Computed values

r2SCAN+rVV10 gives SrMg₅P₄ in P-3m1 a density of 2.63 g/cm³, an energy above competing phases of 20 meV/atom and a cohesive energy of 3.49 eV/atom.

r²SCAN gives LaHfRh in P4/nmm a formation energy of -0.6 eV/atom.

r²SCAN predicts that CaAg2Ge2 in I4/mmm has a formation energy of -0.3 eV/atom.

r²SCAN gives FeIrO₄ in I4₁md a shear modulus of 86 GPa and a Young's modulus of 230 GPa.

r²SCAN predicts that Rb₂LiPS₄ in Fddd has a volume of 28 Å³/atom.

r²SCAN predicts that KPaAs₂ in R-3m has a formation energy of -1.0 eV/atom.

r2SCAN+rVV10 predicts that PrCoB in P4/nmm (remark: 4f levels left out) has a theoretical band gap of 0.0 eV.

r2SCAN+rVV10 predicts that cubic barium fluoride in Fm-3m has a volume of 20 Å³/atom. In experiments on it, the volume is 19.86 Å³/atom (diffraction).